Calculated properties

Calculations on a (010)-oriented HgIn<sub>4</sub>Se<sub>3</sub> surface (space group Pmn2<sub>1</sub>, orthorhombic) with r2SCAN+rVV10 yield an E<sub>vac</sub> − E<sub>VBM</sub> of 4.2 eV.
With r2SCAN+U, we obtain for Tl<sub>2</sub>V<sub>3</sub>O<sub>8</sub> (space group P4bm, tetragonal) a calculated E<sub>g</sub>^dir of 1.72 eV.
Calculations on a (110)-oriented CaScPd<sub>2</sub> surface (space group Fm-3m, cubic) with DFT-r2SCAN yield a work function φ of 3.0 eV.
Calculations on Ag<sub>2</sub>HgGeSeS<sub>3</sub> (space group Pc, monoclinic) with r2SCAN+rVV10 yield a K<sub>0</sub> of 46 GPa.
Calculations on Li<sub>6</sub>CdCl<sub>8</sub> (space group Fm-3m, cubic) with DFT-HSE06 yield a calculated E<sub>g</sub>^dir of 5.70 eV.
Calculations on ordered Zr<sub>0.5</sub>Ti<sub>0.5</sub>As (space group P6<sub>3</sub>mc, hexagonal) with DFT-r2SCAN yield a K<sub>0</sub> of 126 GPa.
With DFT-r2SCAN, we obtain for BiAsS<sub>3</sub> (space group Pnma, orthorhombic) a ρ of 5.11 g/cm3, an energy relative to the most stable decomposition products of 51 meV atom⁻¹ and an E<sub>coh</sub> per atom of 3.03 eV per atom.
Calculations on a (001)-oriented Fe<sub>4</sub>Co<sub>5</sub>Ge surface (space group C2/m, monoclinic) with DFT-r2SCAN yield a work function φ of 4.4 eV.
With DFT-HSE06, we obtain for Ga<sub>4</sub>SiO<sub>8</sub> (space group C2/m, monoclinic) a formation enthalpy of -2.1 eV per atom.
With HSE06 with spin-orbit coupling where it matters, at 300 K, we obtain for orthorhombic perovskite PrInO<sub>3</sub> (remark: without spin-orbit coupling) an electron density-of-states effective mass (HSE06) of 0.39 m₀.
Calculations on a (012)-oriented SeF<sub>4</sub> surface (space group P2<sub>1</sub>2<sub>1</sub>2<sub>1</sub>, orthorhombic) with r2SCAN+rVV10 (remark: perhaps lowered by a distortion) yield a surface energy σ of 0.4 J m-2.
Calculations on L21 LuCu<sub>2</sub>In with DFT-r2SCAN yield a volume of 17 A^3/atom. When it is measured, the volume is 17.24 Å³/atom (diffraction).
Calculations on FeCo<sub>2</sub>B (space group Pnma, orthorhombic) with DFT-r2SCAN yield a formation enthalpy of -0.2 eV per atom.
Calculations on H<sub>i</sub> in ordered In<sub>1.5</sub>Ga<sub>0.5</sub>O<sub>3</sub> (space group Ia-3, cubic) with derived from the study of a defect (r2SCAN, against HSE06's band edges), and from the study of self-trapping (r2SCAN, with the carrier's self-interaction removed) yield an energy to replace an electron hole with H⁺ of -1.41 eV.
With r2SCAN+D4, we obtain for HfTa<sub>2</sub>Te<sub>6</sub> (space group C2/m, monoclinic) a ρ of 8.38 g/cm3, an energy relative to the most stable decomposition products of 41 meV atom⁻¹ and a density of states at the Fermi energy of 0.51 per eV per atom.
Calculations on a (001)-oriented Sc<sub>7</sub>Pt<sub>2</sub>S<sub>2</sub> surface (space group C2/m, monoclinic) with DFT-r2SCAN yield a work function φ of 3.0 eV.
With optB86b-vdW, we obtain for Ba<sub>4</sub>Cu (space group Cmce, orthorhombic) a volume of 50 A^3/atom.
With the study of adsorption in BEEF-vdW (on RPBE's structures), we obtain for a (001)-oriented Ti<sub>4</sub>VSi<sub>3</sub> surface (space group I4/mcm, tetragonal) a Bayesian error estimate σ for the adsorption energy of hydrogen (BEEF-vdW) of 0.06 eV, a Bayesian error estimate σ for the adsorption energy of sulfur (BEEF-vdW) of 0.12 eV and a σ<sub>BEEF</sub>-vdW(ΔE<sub>ads</sub>(H) − ΔE<sub>ads</sub>(S)) of 0.11 eV.
With DFT-r2SCAN, we obtain for Ba2CuO3 (space group Immm) a ρ of 6.28 g/cm3, an energy relative to the most stable decomposition products of -26 meV atom⁻¹ and an E<sub>coh</sub> per atom of 4.94 eV per atom.
With QSGW with the vertex, we obtain for alpha-Ga<sub>2</sub>O<sub>3</sub> a bandgap E<sub>g</sub> (QSGW + vertex) of 6.16 eV and a lowest direct QP bandgap (QSGW incl. vertex correction) of 6.43 eV. In experiments on Ga2O3 (R-3c), the band gap is 5.1 eV (α, corundum) and the smallest direct gap is 5.3 eV (α (corundum)).
With r2SCAN+U, we obtain for a (10-1)-oriented Sr<sub>2</sub>BiV<sub>3</sub>O<sub>11</sub> surface (space group P-1, triclinic) a surface energy σ of 0.5 J m-2.
Calculations on F<sub>i</sub> in Lu<sub>2</sub>ZrO<sub>5</sub> (space group Cmcm, orthorhombic) with DFT-r2SCAN yield a F binding energy (one added atom) of 1.16 eV, a ΔV on adding one F atom of -3.9 Å³ and a net cell magnetic moment change ΔM for one added F atom of 1 μB.
With r2SCAN+rVV10, we obtain for CaCo<sub>2</sub>Si<sub>3</sub> (space group I4/mmm, tetragonal) a ρ of 4.50 g/cm3, an energy relative to the most stable decomposition products of 164 meV atom⁻¹, an E<sub>coh</sub> per atom of 4.82 eV per atom and a density of states at the Fermi energy of 0.53 per eV per atom.
Calculations on SrBi<sub>5</sub>O<sub>9</sub> (space group P1, triclinic) with r2SCAN+rVV10 yield a K<sub>0</sub> of 56 GPa.